1. Zr₂PtGe₂ (P4/mbm, no. 127): BEEF-vdW calculated band gap 0.00 eV
2. ordered PdSe₀.₅S₁.₅ (Pc, no. 7), 2D sheet, 1-layer: HSE06 calculated band gap 1.75 eV
3. Ru₅Ir₄ (I4/mmm, no. 139), (100) slab, slab thickness = 8.0 Å: PBEsol calculated band gap 0.00 eV
4. Co₅Cu (P-6m2, no. 187): HSE06 calculated band gap 0.00 eV
5. ZrSnS₂Te₂ (Pm, no. 6), 2D sheet, 5 monolayers: r²SCAN calculated band gap 0.00 eV
6. Na₆AsBi (P-6m2, no. 187): PBEsol calculated band gap 0.00 eV
7. CdZn3S4 (R3m), (11-20) surface, 3.9 Å film: r²SCAN calculated band gap 3.11 eV [experiment: Cd0.25Zn0.75S (alloy, P63mc): band gap 3.2 eV (film, optical absorption)]
8. Zn₂SnAs₃ (Cc, no. 9), (010) slab, slab thickness = 6.1 Å: HISS calculated band gap 0.00 eV
9. Ca2Pd6Sb (C2/m), (100) surface, 9.5 Å film: HSE06 calculated band gap 0.00 eV
10. InGa₂As₂Sb (I-4m2, no. 119), (100) slab, slab thickness = 8.4 Å: optPBE-vdW calculated band gap 0.57 eV
11. Pt₃Ag (R-3m, no. 166), (11-20) slab, slab thickness = 8.3 Å: HISS calculated band gap 0.00 eV
12. U₄Ir₄GaSn (P4/m, no. 83): HSE06 calculated band gap 0.00 eV
13. Ti₆GaC (R-3, no. 148), (11-20) slab, slab thickness = 11.6 Å: LDA calculated band gap 0.00 eV
14. Sc5SnTe5 (C2/m), (100) surface, 12.2 Å film: WC calculated band gap 0.00 eV
15. ordered PbS₀.₄Se₀.₆ (Immm, no. 71), (001) slab, slab thickness = 10.6 Å: PBEsol calculated band gap 0.00 eV
16. MoWPt2 (C2/m): r²SCAN calculated band gap 0.00 eV